| Formula | Space group | Case | Theory | Remark | Result | lab value |
|---|---|---|---|---|---|---|
| L21 AlRu₂Nb | - | +1.5% [111] uniaxial strain | r2SCAN meta-GGA | - | near-Fermi-level density of states (DOS, window half-width ≈ 0.2 eV) 0.044 states/eV per atom; ΔE vs. the undeformed cell 3.259 meV atom⁻¹; applied uniaxial stress (σ > 0 for tension) 4.702 GPa | - |
| CuNiZr | I4mm | - | DFT (PBEsol) | - | near-Fermi-level density of states (DOS, window half-width ≈ 0.2 eV) 0.460 states/eV per atom; mean magnitude of the group velocity on the Fermi surface 4.402 10⁵ m/s; GH 54.06 GPa; VRH-averaged elastic modulus E 145.3 GPa; C11 191.7 GPa; C12 141.6 GPa | - |
| AlIr₂Mn | Fm3̄m | lattice fixed to that of MnCo₂Al | r2SCAN+rVV10 | - | near-Fermi-level density of states (DOS, window half-width ≈ 0.2 eV) 0.457 states/eV per atom; mean magnitude of the group velocity on the Fermi surface 3.133 10⁵ m/s; spin polarisation in the vicinity of the Fermi level 99.12 %; maximum spin magnetic moment on a single atom 3.354 μ_B | - |
| AlFe₂B₂ MAB phase | - | - | DFT (PBEsol) | - | near-Fermi-level density of states (DOS, window half-width ≈ 0.2 eV) 0.510 states/eV per atom; spin polarisation in the vicinity of the Fermi level -11.42 %; maximum spin magnetic moment on a single atom 1.187 μ_B | ordered moment 1.19 μB (powder, for Fe, 2 K, saturation magnetization per Fe atom) |
| hexagonal close-packed Ru | - | -3% [112̄0] uniaxial strain | HSE06 hybrid DFT | - | near-Fermi-level density of states (DOS, window half-width ≈ 0.2 eV) 0.623 states/eV per atom; mean magnitude of the group velocity on the Fermi surface 8.288 10⁵ m/s; applied uniaxial stress (σ > 0 for tension) -20.68 GPa | - |
| B3Al2N3P2 | R3m | - | r2SCAN meta-GGA | - | near-Fermi-level density of states (DOS, window half-width ≈ 0.2 eV) 0.129 states/eV per atom | - |
| Al₄Ir₅Ta | P4/mmm | - | r2SCAN meta-GGA | - | near-Fermi-level density of states (DOS, window half-width ≈ 0.2 eV) 0.184 states/eV per atom | - |
| Ta₂Si | I4/mcm | +2.4% biaxial strain parallel to (110), zero out-of-plane strain | DFT (PBEsol) | - | near-Fermi-level density of states (DOS, window half-width ≈ 0.2 eV) 0.573 states/eV per atom; ΔE vs. the undeformed cell 28.36 meV atom⁻¹; ⟨σ∥⟩ (tension positive) 11.25 GPa | - |
| ZrGaAl | Pmma | - | v2-sregTM | - | near-Fermi-level density of states (DOS, window half-width ≈ 0.2 eV) 0.337 states/eV per atom | - |
| AgNb₆Ta | Pm3̄ | - | HSE06 hybrid DFT | doubtful: the average over energy may be far from the value at the Fermi level itself, and can even change the other way | near-Fermi-level density of states (DOS, window half-width ≈ 0.2 eV) 1.164 states/eV per atom | - |
| Co₂N | Pnnm | applied [001]–[100] shear of +5.4% | r2SCAN meta-GGA | - | near-Fermi-level density of states (DOS, window half-width ≈ 0.2 eV) 0.798 states/eV per atom; ΔE vs. the undeformed cell 9.583 meV atom⁻¹; shear stress 6.304 GPa | - |
| gamma AlTi | - | - | r2SCAN meta-GGA | - | near-Fermi-level density of states (DOS, window half-width ≈ 0.2 eV) 0.806 states/eV per atom; mean magnitude of the group velocity on the Fermi surface 4.043 10⁵ m/s; direction-averaged Drude plasma frequency 4.988 eV; unscreened plasma energy in the basal plane 5.183 eV; unscreened plasma frequency along c 4.573 eV; direction-averaged ρλ 9.148 10⁻¹⁶ Ω m² | - |